[vdW-DF-cx] rhombohedral molybdenum disulfide, shear strain of +2.25% between the [0001] and [112̄0] directions (remark: doubtful: the differences between the cells may be largely numerical noise or rounding): directionally averaged hole effective mass (harmonic mean) = 0.689 m0 [experimental value: unstrained MoS2 (2H, P63/mmc): hole mass = 0.8 m_e (in the basal plane, 20 K, ARPES)]
[mBJ] Ga₃ScO₆ [Cm, monoclinic], (001)-plane biaxial strain: +3%, cell clamped out of plane (remark: doubtful): directionally averaged hole effective mass (harmonic mean) = 1.696 m0
[GGA-PBEsol] ordered AlTa₀.₅Nb₀.₅O₄ [P2, monoclinic]: directionally averaged hole effective mass (harmonic mean) = 1.548 m0
[r²SCAN] WHfO₅ [Pmc2₁, orthorhombic] (remark: doubtful): directionally averaged hole effective mass (harmonic mean) = 5.006 m0
[GGA-PBE] ordered Ga₀.₇₅Al₀.₂₅N [Pm, monoclinic]: directionally averaged hole effective mass (harmonic mean) = 0.565 m0
[r²SCAN] ordered PbZr₀.₅Ti₀.₅O₃ [Pmm2, orthorhombic] (remark: doubtful): directionally averaged hole effective mass (harmonic mean) = 0.560 m0
[r2SCAN+SOC] potassium orthovanadate (K₃VO₄) [I4̄2m, tetragonal] (remark: doubtful): directionally averaged hole effective mass (harmonic mean) = 5.616 m0
[MS2] ordered Sc₀.₅In₀.₅N [P4/mmm, tetragonal] (remark: doubtful): directionally averaged hole effective mass (harmonic mean) = 0.584 m0
[GGA-PBEsol] AlYPAs [R3m, rhombohedral]: directionally averaged hole effective mass (harmonic mean) = 0.392 m0
[SCAN] SiO2 [Pna21], -3% biaxial strain in the (001) plane: directionally averaged hole effective mass (harmonic mean) = 3.211 m0
[r²SCAN] wurtzite-derived zinc silicon nitride, under an applied pressure of 20 GPa (remark: doubtful): directionally averaged hole effective mass (harmonic mean) = 1.201 m0
[PBE+D3] Cs2Pb2Cl3Br3 [P-4m2], at 4 GPa: directionally averaged hole effective mass (harmonic mean) = 0.121 m0